Simulation summary

Formula, Space group, Case, Method, Remark, Result, expt.
Ti5Ga2C3, "R-3m, #166", -, r²SCAN, -, formation energy -0.9 eV atom⁻¹, -
ZnBeO2, "Pca2_1, #29", -, HSE06, -, computed direct gap Eg^dir 4.70 eV; crystallographic density Dx 4.91 g/cc; energy relative to the most stable decomposition products 47 meV/atom, -
Ag8Mn7ThF48, P1, -, r²SCAN+U, -, maximum local magnetic moment 2.47 Bohr magnetons; volume magnetization μ0M 0.18 T; energy gain of the FM state over the most stable alternative spin configuration -14 meV per magnetic atom, -
Ta3In2C2, "P6_3/mmc, #194", -, r²SCAN, -, average volume per atom 16 Å3/atom, -
La2Pd12P7, "P-6, #174", -, r²SCAN+rVV10, -, total magnetic moment per atom 0.0 Bohr magnetons per atom, -
LaRhSe3, "Pnma, #62", -, HSE06, -, computed direct gap Eg^dir 0.72 eV; computed energy gap including spin-orbit interaction 0.65 eV, -
Y2Mo3O12 (yttrium molybdate), "R-3c, #167", -, r²SCAN, -, crystallographic density Dx 2.95 g/cc; energy relative to the most stable decomposition products 9 meV/atom; E_coh 6.20 eV atom⁻¹, "Y2Mo3O12 (tetragonal, P-421m): density = 4.79 g/cm³"
Mg3Zn12AlOF31, "Cm, #8", -, "derived from HSE06, and from the study of self-trapping (r²SCAN+rVV10, with the carrier's self-interaction removed)", -, computed bandgap minus the depth of the self-trapped hole (STH) level 1.80 eV, -
β-gallium(II) sulfide, "P6_3/mmc, #194", -, DD-r²SCANH with spin-orbit coupling, -, computed VBM–CBM gap 2.7 eV, "band gap = 2.53 eV (beta polytype, hexagonal, 300 K, photomodulated reflectance)"
Cd4SeS3, "Pmn2_1, #31", -, HSE06, -, computed VBM–CBM gap 2.0 eV, -
CsNa2Lu7O12, "C2/m, #12", -, r²SCAN, -, mean specific surface energy of the Wulff polyhedron 0.45 J m⁻²; percentage of total facet area from the dominant form in the equilibrium morphology 67 %; Wulff shape flatness 4.43; elongation of the equilibrium crystal shape 1.01; sphericity Ψ of the equilibrium particle shape 0.62; energy of formation of a 5 nm nanocrystal -3.245 eV atom⁻¹, -
AuAl31As31I, R3m, -, r²SCANh, -, formation energy -0.6 eV atom⁻¹, -
MnB2, Pnma, -, r²SCAN, -, modulus of rigidity (G) 236 GPa; Young's modulus 560 GPa, -
(01-13)-oriented NaSrCaNF2 surface, "P3m1, #156", -, r²SCAN, -, surface energy per unit area 0.6 J m⁻², -
layered perovskite KLaTiO4, -, -, r²SCAN, -, computed VBM–CBM gap 2.9 eV, band gap = 4.09 eV (powder)
LiMgB15C3N12, P-3, -, r²SCAN, -, crystallographic density Dx 2.18 g/cc; energy relative to the most stable decomposition products 57 meV/atom; E_coh 6.57 eV atom⁻¹, -
Li2AgCdC8, "P-6m2, #187", -, r²SCAN, -, average volume per atom 12 Å3/atom, -
ZnBe3Te4, "Pmn2_1, #31", -, HSE06, -, computed direct gap Eg^dir 2.79 eV, -
Y5Th2Sc2, "Cmcm, #63", -, r²SCAN+rVV10, -, crystallographic density Dx 5.93 g/cc; energy relative to the most stable decomposition products 79 meV/atom; E_coh 4.67 eV atom⁻¹; electronic density of states at the Fermi level N(EF) 1.44 per eV per atom, -
CoTe3, "P2_1/c, #14", -, r²SCAN+rVV10, -, maximum local magnetic moment 0.64 Bohr magnetons; volume magnetization μ0M 0.05 T; magnitude of the spin polarisation P at the Fermi energy 38 %; energy gain of the FM state over the most stable alternative spin configuration 7 meV per magnetic atom, -
YCu6Au6, "Immm, #71", -, r²SCAN, -, average volume per atom 16 Å3/atom, -
alpha-Fe2O3, R-3c, -, r²SCAN, -, crystallographic density Dx 5.32 g/cc; energy relative to the most stable decomposition products -80 meV/atom; E_coh 5.26 eV atom⁻¹, "density = 5200 kg/m³ (hematite, 293 K), cohesive energy = 4.97 eV per atom"
Lu2O2S, P63/mmc, -, HSE06, -, computed direct gap Eg^dir 4.04 eV; computed energy gap including spin-orbit interaction 3.97 eV, "Lu2O2S (P-3m1): band gap = 4.48 eV (powder, diffuse reflectance)"
Bi2O3, I-43d, -, r²SCAN, -, formation energy -1.1 eV atom⁻¹, "Bi2O3 (monoclinic, P21/c): formation enthalpy = -574 kJ/mol (298 K)"
SiO2 (silica), "Ia-3d, #230", -, r²SCAN, -, B0 80 GPa, "SiO2 (amorphous, fused silica): bulk modulus = 37 GPa (298 K, adiabatic)"
Li2CdSnS4, P21, -, r²SCAN+rVV10, -, total magnetic moment per atom 0.0 Bohr magnetons per atom, -
Sn28O41Se, "P1, #1", -, rev-vdW-DF2, -, crystallographic density Dx 5.43 g/cc; energy relative to the most stable decomposition products 54 meV/atom, -
Cs2TaVN4, F-43m, -, QSGW with the vertex, -, bandgap Eg (QSGW + vertex) 2.18 eV; minimum direct band gap from QSGW with vertex corrections 2.22 eV, -
Hf5O9S, P-1, -, HSE06, -, computed VBM–CBM gap 2.5 eV, -
Be3TaN3, P63/mmc, (10-11) surface, r²SCAN, may be polar, surface energy per unit area 2.0 J m⁻², -
(10-11)-oriented Mg2CdSe3 surface, "P-3m1, #164", -, r²SCAN, -, surface energy per unit area 0.5 J m⁻², -
(001)-oriented RaSc2Os surface, "P4/nmm, #129", -, r²SCAN, -, surface energy per unit area 0.3 J m⁻², -